When N substituting for O in Ag2PbO2 [C2/c] (25% N) is calculated with DFT (PBE), the lattice constant a is 8.804 Å, the cell length b is 9.239 Å, the length of lattice vector c is 6.205 Å, the mean distance between the dopant and its 4 nearest neighbours is 2.203 Å and the relative change in volume per atom is 0.525 %.

We ran DFT (PBEsol) on Mg substituting for Sc in Sc2InAl2N5 [R-3m] (16.7% Mg) and found that its lattice constant a is 3.080 Å, its length of lattice vector c is 37.54 Å, its mean distance between the dopant and its 6 nearest neighbours is 2.212 Å and its relative change in volume per atom is -0.610 %.

We ran DFT (PBEsol) on tetragonal YRu2Si2 [I4/mmm, no. 139] and found that its lattice constant a is 4.137 Å and its length of lattice vector c is 9.498 Å. When it is measured, a = 4.158, c = 9.546 Å (ThCr2Si2-type body-centered tetragonal, quoted experimental structure).

When tetragonal Ti3MoRuCo [P4mm, no. 99] (+0.5% biaxial strain in the (001) plane) is calculated with DFT (PBE), the lattice constant a is 3.093 Å and the length of lattice vector c is 9.195 Å.